Calculated properties

| Compound | Symmetry | Case | experimental value | Theory | Remark | Calculated energy band gap [eV] |
|---|---|---|---|---|---|---|
| BiScO$_{4}$ | Cmmm | -0.5% equibiaxial strain in (010) | - | LDA | - | 0.41 |
| tetrataenite (FeNi) | - | strained +3.38% in shear between [001] and [100] | - | HSE06 | - | 0.00 |
| IrCr$_{8}$ | I4/mmm | under uniaxial strain of -1.5% in the [001] direction | - | MVS | - | 0.00 |
| HgCd$_{2}$Mg$_{2}$Te$_{5}$ | Cm | -2% equibiaxial strain in (001) | - | HSE06 | - | 1.74 |
| Zn$_{2}$MgTe$_{3}$ | I$\bar{4}$m2 | - | - | HSE06@PBE | - | 2.39 |
| GaHgSbTe | R3m | - | - | HSE06 | - | 0.19 |
| W$_{3}$NbSe$_{5}$Te$_{3}$ | P3m1 | under uniaxial strain of -1.5% in the [0001] direction | - | LDA | - | 0.00 |
| Al$_{6}$Rh$_{2}$IrCo$_{2}$Ru | Pmm2 | - | - | HSE06 | - | 0.00 |
| Sr$_{3}$Al$_{3}$Ge$_{2}$TaO$_{14}$ | P321 | in the unit cell of Sr$_{3}$Ga$_{3}$Ge$_{2}$TaO$_{14}$ | - | DD-RSH-CAM | - | 7.82 |
| Pd$_{8}$MoV | P4/m | in the unit cell of VMoNi$_{8}$ | - | HSEsol | - | 0.00 |
| PtLuC$_{2}$ | P4/nmm | - | - | GGA-PBEsol | - | 0.00 |
| KNbS3 | Pm-3m | - | - | r²SCAN | - | 0.00 |
| Cu2GeSe3 | Cc | +0.5% uniaxial strain along [100] | unstrained Cu2GeSe3 (Cc): band gap = 0.81 eV (300 K, optical absorption edge) | HSE06 | - | 0.42 |
| Cd$_{2}$Pb$_{2}$SeTe$_{3}$ | I4/mmm | - | - | r²SCAN-L | - | 0.00 |
| ZnCd$_{2}$S$_{2}$Te | P3m1 | ε = +1.5% along [1$\bar{1}$00], all other strain components zero | - | HSE12s | - | 0.56 |
| Cu$_{3}$ScO$_{6}$ | Cmmm | under uniaxial strain of -1% in the [010] direction | - | v2-sregTM | - | 0.00 |
| HfZn$_{3}$Se$_{2}$Br$_{6}$ | P2$_{1}$/c | - | - | HSE06 | - | 3.24 |
| Pt$_{4}$Sr$_{2}$Si$_{3}$ | I$\bar{4}$m2 | - | - | LAK | - | 0.00 |
| Mn$_{2}$Au$_{7}$ | P$\bar{3}$1m | - | - | PBEsol+DMFT | not the ground state | 0.00 |
| Fr3RbAu4 | Pmmm | - | - | TASK | - | 2.49 |
| AlGaB$_{2}$As$_{4}$ | Imm2 | - | - | HSE06 | - | 0.78 |
| Au2ZnSnS4 | I-42m | on the lattice of Ag2ZnSnS4 | - | SCAN | - | 0.00 |
| VHf$_{4}$S$_{8}$Te$_{2}$ | P3m1 | - | - | optB86b-vdW | - | 0.00 |
| Sr$_{2}$Ca$_{2}$PBiO | I4mm | - | - | LAK | - | 1.20 |